Computed values

compound & symmetry & case & theory & remark & result & measured \\
\hline
rock-salt hafnium monocarbide & - & +3% [001] uniaxial strain & PET-OMAD-S (machine-learned potential) & without LO-TO splitting & highest optical phonon frequency at Γ 413 cm⁻¹ & - \\
silver sulphide & Pn-3m, #224 & - & optB88-vdW & - & calculated direct band gap 1.573 eV & Ag2S (P21/c): band gap = 0.92 eV (powder, diffuse reflectance spectroscopy) \\
boron nitride & F-43m, #216 & -2% [110] uniaxial strain & PBE+D3(BJ) & - & calculated direct band gap 8.516 eV & BN (hexagonal (layered), P63/mmc): smallest direct gap = 6.42 eV (film, 300 K, photocurrent excitation spectroscopy) \\
rhombohedral germanium monotelluride & - & - & DFT-LDA & - & volume per atom 25 Å^3/atom & GeTe (Fm-3m): volume = 27.16 Å³/atom (diffraction) \\
cubic magnesium germanide & - & external pressure of 1.5 GPa & DFT (PBE) & - & VRH shear modulus G 45.59 GPa; modulus of elasticity (Hill average) 107.8 GPa; elastic modulus C11 117.1 GPa; elastic modulus C12 26.22 GPa; elastic modulus C44 45.70 GPa; Poisson's ratio (Voigt–Reuss–Hill average) 0.182 & Mg2Ge (Fm-3m) at ambient pressure: shear modulus = 46.9 GPa (single crystal, isotropic average of measured single-crystal elastic constants), C11 = 117.9 GPa (sound velocities), C12 = 23 GPa (sound velocities), C44 = 46.5 GPa \\
tantalum metal & Im-3m, #229 & +1% biaxial (001) strain at constant perpendicular cell length & r2SCAN meta-GGA & - & resistivity–mean free path product in the basal plane 4.470 10⁻¹⁶ Ω m²; out-of-plane (c-axis) ρλ product 4.333 10⁻¹⁶ Ω m²; E(ε) − E(0) 4.634 meV per atom; average in-plane stress (σ_xx + σ_yy)/2 (tensile > 0) 4.140 GPa & - \\
loellingite iron diarsenide & - & -1.5% [100] uniaxial strain & r2SCAN meta-GGA & - & E(ε) − E(0) 3.108 meV per atom; uniaxial tensile stress (negative in compression) -4.419 GPa & - \\
periclase (magnesia) & - & - & DFT (PBE) & - & conduction-band effective mass 0.34 m0 & - \\
TiNi₂Pt & Fm-3m, #225 & - & DFT (PBEsol) & - & density of electronic states g(E) within roughly 0.2 eV on either side of the Fermi level 0.719 states/eV per atom; ⟨v_F⟩ 2.690 10⁵ m/s & - \\
rutile zinc difluoride & P4₂/mnm, #136 & - & DFT (PBEsol) & - & incompressibility 113 GPa & bulk modulus = 105.2 GPa (adiabatic) \\
LiMg₂Ag₃ & P-3m1, #164 & - & DFT (PBEsol) & - & density of electronic states g(E) within roughly 0.4 eV on either side of the Fermi level 0.301 states/eV per atom; VRH shear modulus G 25.07 GPa; modulus of elasticity (Hill average) 66.64 GPa; maximum phonon frequency at Γ (simulation cell) 332.0 cm⁻¹; ΔH_mix relative to MgAg (Pm-3m) and LiAg (Pm-3m) -0.417 meV per atom; Poisson's ratio (Voigt–Reuss–Hill average) 0.329 & - \\
MoSiC2 & P-4m2 & - & r2SCAN+SOC & doubtful: it includes the strain energy of another functional's geometry & formation energy from the elements 0.2 eV atom⁻¹ & - \\
Ga₂AlN₃ & I-4m2, #119 & - & PBE0@PBE & - & calculated direct band gap 4.397 eV & Ga2AlN3 (alloy, P63mc): band gap = 4.09 eV (film, photoluminescence peak) \\
alpha-diplatinum silicide & - & +3% (001) biaxial strain & r2SCAN meta-GGA & - & volume per atom 15 Å^3/atom & unstrained Pt2Si (I4/mmm): volume = 15.49 Å³/atom (diffraction) \\
SrGaSiH & P3m1, #156 & - & DFT (PBEsol) & - & elastic modulus C33 65.76 GPa; elastic modulus C44 44.43 GPa; Poisson's ratio (Voigt–Reuss–Hill average) 0.179; longitudinal wave speed c_L in a polycrystal 5.199 km/s; transverse acoustic velocity v_T in polycrystalline form 3.250 km/s; Debye temperature derived from elastic moduli 406.4 K & - \\
cubic lithium antimonide & - & +1.6% (001) biaxial strain & HSE06@PBE & - & calculated bandgap energy 1.1 eV & unstrained Li3Sb (β, Fm-3m): band gap = 1.25 eV \\